First-principles data

Formula  Space group  System  Functional  Remark  Result  observed
Y2HfGeO7  Cm  under uniaxial strain of +1.6% in the [010] direction, other dimensions fixed  SevenNet-0 (machine-learned potential)  -  strain energy E_s 1.593 meV/atom; stress along the uniaxial loading direction (positive for tension) 2.066 GPa  -
Nb2CS  Pmc2_1  under 4.5 GPa pressure  LDA  -  D(E) averaged from about 0.2 eV below to about 0.2 eV above E_F 0.281 states/eV per atom  -
ordered Hf0.5Zr0.5S1.5Se0.5  P3m1  -  MACE-MPA-0+D3(BJ) (machine-learned potential)  -  K_0 40 GPa  -
PtPdNi2  C2/m  -  SevenNet-0 (machine-learned potential)  without LO-TO splitting  highest phonon wavenumber at q = 0 (without LO–TO splitting) 242 1/cm  -
HScO2  Pa-3  -  PBEsol  -  direction-averaged hole mass m_h (harmonic mean) 0.922 m₀  -
Co2PtNi5  P4/mmm  -  r2SCAN  doubtful: it includes the strain energy of another functional's geometry  E_form 0.0 eV/atom  -
TaVO5  Pm  at the lattice parameters of TaNbO5  GW (G0W0 from PBE)  -  calculated energy band gap 1.5 eV  -
InScZnO4  R3m  -0.8% biaxial strain in the (11-20) plane  PBE  -  direction-averaged hole mass m_h (harmonic mean) 1.946 m₀  -
K5NaSe3  P-62m  -  HSE06@PBE  -  calculated energy band gap 2.0 eV  -
Ba2TiVS6  P-3m1  biaxially strained by +1.5% in the (11-20) plane  LDA  -  strain energy E_s 3.614 meV/atom; mean in-plane stress (negative in compression) 1.882 GPa  -
Fe3PtPd2  P4/mmm  -  PBE  -  net spin moment 1.6 μ_B/atom  -
Ti2TaVC4  C2/m  -  GFN1-xTB (tight binding)  -  volume per atom 9 Å^3/atom  -
t-tellurium  -  biaxially strained by -3% in the (0001) plane  PBE+D3(BJ)  -  frequency of the lowest Γ-point optical mode (negative values denote imaginary frequencies) 74.26 1/cm  -
WZ aluminum arsenide  -  -  GW (G0W0 from PBE)  -  calculated minimum vertical band gap 2.439 eV  AlAs (F-43m): smallest direct gap 2.9 eV (300 K)
CaGaSnH  P3m1  -  PBE  -  calculated minimum vertical band gap 0.755 eV  -
ordered WS0.25Se1.75  P3m1  uniaxial strain ∥ [1-100]: +2.4%  PBE+D3(BJ)  -  mean transverse normal strain -0.386 %  -
ordered Hg0.25Mg0.75S0.5Se0.5  Cmm2  -  PBEsol  without LO-TO splitting  highest phonon wavenumber at q = 0 (without LO–TO splitting) 334 1/cm  -
YGaAl2N4  P3m1  -  PET-MAD-S 1.6 (machine-learned potential)  -  volume per atom 12 Å^3/atom  -
LaNbO4 (lanthanum niobate)  P-4m2  under 4 GPa pressure  MACE-MPA-0 (machine-learned potential)  -  volume per atom 12 Å^3/atom  LaNbO4 (C2/c) at ambient pressure: volume 13.95 Å³/atom (diffraction)
Ti2V  P-6m2  -  PW91  -  D(E) averaged from about 0.2 eV below to about 0.2 eV above E_F 1.454 states/eV per atom; Fermi-surface average of v_F 2.068 10⁵ m/s  -
ordered Hf0.375Zr0.375Ti0.25O2  C2  -  PBE  -  volume per atom 11 Å^3/atom  -
CsNiP3O9  P-6c2  -  r2SCAN  -  net spin moment 0.1 μ_B/atom  -
ScGaAl2P4  P4/mmm  biaxially strained by +1% in the (001) plane  r2SCAN  doubtful  strain energy E_s 2.008 meV/atom  -
Cd2ZnI6  P-3m1  -  PET-OMAD-S+D3(BJ) (machine-learned potential)  -  K_0 25 GPa  -